Simulation summary

SevenNet-0 (machine-learned potential) gives tetragonal HfNbCN (P4/mmm, tetragonal) a volume per atom of 11.6 Å3/atom.
DFT-PBEsol predicts that orthorhombic GeO2 (germanium dioxide) (C2221, orthorhombic) has a volume per atom of 16.3 Å3/atom. Experiment gives GeO2 (P42/mnm) a volume of 9.26 Å³/atom (diffraction).
DFT (LDA) gives Cd2SSe (P4/mmm) a volume per atom of 20.4 Å3/atom.
DFT-PBE predicts that tetragonal CoPt2Si6 (I4/mmm, tetragonal) has a volume per atom of 15.1 Å3/atom.
DFT-PBE gives hexagonal La2AlAs3 (P-6m2, hexagonal) a volume per atom of 26.7 Å3/atom.
CHGNet 0.3.0 (machine-learned potential) gives cubic Ga2Si2O7 (Fd-3m, cubic) (at 6 GPa) a volume per atom of 8.6 Å3/atom.
DFT-PBEsol predicts that η-Cu2In has a volume per atom of 14.7 Å3/atom.
SevenNet-l3i5 (machine-learned potential) predicts that trigonal SiC3O8 (P3m1, trigonal) (remark: doubtful: it relaxed to a cell whose proportions differ from the given one's by over 8%) has a volume per atom of 17.1 Å3/atom.
DFT (LDA) gives tetragonal CsPbBr2Cl (P4/mmm, tetragonal) (-1% biaxial strain in the (110) plane) a volume per atom of 36.6 Å3/atom.
CHGNet 0.3.0 (machine-learned potential) predicts that hcp niobium (P63/mmc, hexagonal) (remark: doubtful: it relaxed to a cell whose proportions differ from the given one's by over 8%) has a volume per atom of 18.9 Å3/atom. Experimentally, Nb (Im-3m) has a volume of 18.56 Å³/atom (diffraction).
DFT (LDA) gives WC-type zirconium monosulfide (P-6m2, hexagonal) a volume per atom of 17.0 Å3/atom. Measurements on ZrS (P4/nmm) find a volume of 19.88 Å³/atom (diffraction).
DFT (LDA) gives hexagonal SrMg4Al (P-6m2, hexagonal) a volume per atom of 24.7 Å3/atom.
DFT-PBEsol predicts that monoclinic ZnSiO3 (zinc metasilicate) (Cm, monoclinic) has a volume per atom of 9.9 Å3/atom. Measurements on ZnSiO3 (C2/c) find a volume of 11.05 Å³/atom (diffraction).
rev-vdW-DF2 predicts that TiSe (P63/mmc) (-2.4% biaxial strain in the (0001) plane) has a volume per atom of 16.5 Å3/atom. Experiment gives unstrained TiSe (P63/mmc) a volume of 17.06 Å³/atom (diffraction).
PET-OMat-S (machine-learned potential) gives trigonal Ti2HfCN2 (P3m1, trigonal) a volume per atom of 10.6 Å3/atom.
DFT-PBE predicts that cubic Ge2Ta2O7 (Fd-3m, cubic) has a volume per atom of 13.2 Å3/atom.